compound  space group  theory  remark  result  expt.
delafossite CuGaO₂  R-3m, no. 166  BEEF-vdW  -  average volume per atom 11.6 Å^3/atom  volume 11.32 Å³/atom (diffraction)
CsBi₄Te₆  C2/m, no. 12  rVV10  -  theoretical smallest direct band-gap energy E_g,dir 0.31 eV  band gap 0.08 eV (approximate)
MoI2  Cmce  revPBE  it relaxed far from the starting structure  theoretical band gap 1.59 eV  -
Ca₂CuO₃  Immm, no. 71  optB88-vdW, Reuss's bound, as under hydrostatic pressure  -  compression modulus 114 GPa  -